Calculated properties

Q: What does PBEsol+U give for tetragonal ZnAcPO [P4/nmm]?
A: The computed band-gap energy is 0.7 eV.

Q: What does DFT (r2SCAN) give for monoclinic NiHfSiGe [Pm]?
A: The computed band-gap energy is 0.0 eV.

Q: What does hybrid DFT (HSE06) give for MgZrPtPd [F-43m]?
A: The computed band-gap energy is 0.0 eV.

Experimentally, bulk HfS1.6Se0.4 (alloy, P-3m1) has a band gap of 1.73 eV (300 K, optical absorption edge).
Task: estimate the HISS result for a sheet of monoclinic ordered HfS1.6Se0.4 [C2/m] (2 layers).
Answer: computed band-gap energy 2.2 eV

Q: What does r²SCAN+D3(BJ) give for the (100) orthorhombic YB surface [Cmcm] (7.0 Å film)?
A: The computed band-gap energy is 0.0 eV.

Task: estimate the HSE06@PBE result for monoclinic Bi2AgS3Cl [P21/m].
Answer: computed band-gap energy 1.4 eV

Q: What does AM05 give for trigonal Ti2C [P-3m1]?
A: The computed band-gap energy is 0.0 eV.

Q: What does HISS give for the (11-20) rhombohedral ordered Mg0.5Cd0.25Zn0.25Te surface [R3m] (6.7 Å film)?
A: The computed band-gap energy is 3.0 eV.